Within GGA-PBEsol, Ga3PAsSb in P3m1 is found to have a ΔH_f of -0.22 eV/atom.
Within LDA, Re3Se4Cl in P-1 (remark: doubtful: it includes the strain energy of another functional's geometry) is found to have a ΔH_f of -0.46 eV/atom.
normal spinel lithium tetrachlorozincate was studied in SevenNet-l3i5 (machine-learned potential), where its ΔH_f equals -1.56 eV/atom.
Within GGA-PBEsol, YNi4B in P6/mmm is found to have a ΔH_f of -0.51 eV/atom.
Within PW91, RuNiSi2 in P2_1 (remark: doubtful: it includes the strain energy of another functional's geometry) is found to have a ΔH_f of -0.55 eV/atom.
Measurements on CdS (P63mc) find a formation enthalpy of -144.3 kJ/mol (wurtzite, 298 K). wurtzite cadmium sulfide was studied in GGA-PBE (remark: doubtful: it includes the strain energy of another functional's geometry), where its ΔH_f equals -0.62 eV/atom.
Within rev-vdW-DF2, an isolated sheet of tin monoxide in Pmn2_1 (1L) is found to have a ΔH_f of -1.31 eV/atom.
Cd3Zn2S3Se2 in R3m was studied in r²SCAN, where its ΔH_f equals -0.82 eV/atom.
Within PET-MAD-S 1.6 (machine-learned potential), Al5Sb2PAs2 in Cm is found to have a ΔH_f of -0.45 eV/atom.
Zr3Cu4Pb2 in P-62m was studied in SCAN (remark: doubtful: it includes the strain energy of another functional's geometry), where its ΔH_f equals -0.23 eV/atom.
Within SevenNet-0 (machine-learned potential), ordered Sn0.25Si0.75O2 in P2/m is found to have a ΔH_f of -2.30 eV/atom.
Experimentally, Co2MnSi (Fm-3m) has a formation enthalpy of -0.4394 eV/atom (powder, 298 K, high-temperature direct synthesis calorimetry). Heusler Co2MnSi was studied in LDA, where its ΔH_f equals -0.43 eV/atom.
Within PET-OMAD-S (machine-learned potential), Ga2Al3As2P3 in Cm is found to have a ΔH_f of -0.45 eV/atom.
Si3Ge in Imm2 was studied in GGA-PBE, where its ΔH_f equals 0.03 eV/atom.
As measured, ZrSiO4 (zircon, I41/amd) has a formation enthalpy of -2033.4 kJ/mol. Within SevenNet-0 (machine-learned potential), zirconium silicate in P2 is found to have a ΔH_f of -2.97 eV/atom.
BaSr2Sn3O9 in P-3m1 was studied in GGA-PBE, where its ΔH_f equals -2.12 eV/atom.
Within GGA-PBE, ScCuS2 in P3m1 is found to have a ΔH_f of -1.29 eV/atom.
An isolated sheet of Sn3S4Se2 in C2/m (1L) was studied in PBE+D3(BJ), where its ΔH_f equals -0.41 eV/atom.
ZrTaMoWSi8 in P2 was studied in PET-OMAD-S (machine-learned potential), where its ΔH_f equals -0.50 eV/atom.
Within r²SCAN, Y3AlO6 in R3 is found to have a ΔH_f of -3.68 eV/atom.
Within MACE-MPA-0 (machine-learned potential), SnSi3CGe3 in Amm2 is found to have a ΔH_f of 0.21 eV/atom.
Experimentally, PtS2 (P-3m1) has a formation enthalpy of -26 kcal/mol, or -0.376 eV/atom (298 K). Within PBE+D3(BJ), platinum disulfide in P-3m1 is found to have a ΔH_f of -0.48 eV/atom.
Te5Se3 in I4/mmm was studied in rev-vdW-DF2, where its ΔH_f equals 0.03 eV/atom.
Within GGA-PBE, Al3BSb4 in P-43m is found to have a ΔH_f of 0.07 eV/atom.